First-principles data

| Crystal | Symmetry | Case | Theory | Remark | Average volume per atom [Å3/atom] | experiment |
|---|---|---|---|---|---|---|
| Cd3Zn2S5 | R3m | - | DFT-PBE | - | 23.7 | - |
| tetragonal AgCuGa₂Se₄ | I-4 | uniaxially strained by -1.5% along [110] | MACE-MPA-0 (machine-learned potential) | - | 24.1 | - |
| Ga2AlN3 | P3m1 | -0.5% biaxial strain in the (0001) plane | MACE-MPA-0 (machine-learned potential) | - | 11.3 | - |
| cubic AlMn | Pm-3m | - | DFT (LDA) | - | 11.9 | - |
| tetragonal calcium titanate (CaTiO₃) | P4mm | - | DFT-PBEsol | doubtful: it relaxed to a cell whose proportions differ from the given one's by over 8% | 11.7 | CaTiO3 (Pnma): volume 11.17 Å³/atom (diffraction) |
| hexagonal cadmium sulphide | - | - | Stillinger-Weber (force field) | - | 24.8 | volume 25.12 Å³/atom (diffraction) |
| Be4CuAl | F-43m | - | DFT-PBE | - | 9.6 | - |
| ZrNbTi2Ge2Si6 | C2 | - | PET-OMat-S (machine-learned potential) | - | 15.5 | - |